Compound & Symmetry & Method & Result & expt. \\
\hline
Li$_2$MoO$_6$Te & P2$_1$/c & PBEsol & lattice constant a 5.338 Å; lattice constant b 13.065 Å; lattice constant c 8.414 Å; cell angle β 124.96 degrees & - \\
VCl$_3$ & R$\bar{3}$ & HSE06+D3 & lattice constant a 6.017 Å; lattice constant c 17.256 Å & a = 6.01, c = 17.34 Å (single crystal) \\
spinel Cr$_2$HgSe$_4$ & - & PBE0 & lattice constant a 10.820 Å & a = 10.725 Å (spinel) \\
δ-Y$_2$S$_3$ & - & r2SCAN0 & lattice constant a 10.186 Å; lattice constant b 4.030 Å; lattice constant c 17.602 Å; cell angle β 98.65 degrees & - \\
zinc blende HgSe & F$\bar{4}$3m & vdW-DF-cx & lattice constant a 6.165 Å & a = 6.084 Å (zincblende, 298 K) \\
Cu$_2$CeSi$_2$ & I4/mmm & LDA & lattice constant a 4.005 Å; lattice constant c 9.596 Å & a = 4.105, c = 9.933 Å (ThCr2Si2 type) \\
tetragonal BaC2 & I4/mmm & BLYP & lattice constant a 4.476 Å; lattice constant c 7.291 Å & a = 4.41, c = 7.07 Å (CaC2 type) \\
As$_2$O$_5$ & P2$_1$2$_1$2$_1$ & HSE06+D3 & lattice constant a 4.621 Å; lattice constant b 8.402 Å; lattice constant c 8.631 Å & a = 4.626, b = 8.449, c = 8.646 Å (diffraction, on the paper's own axes) \\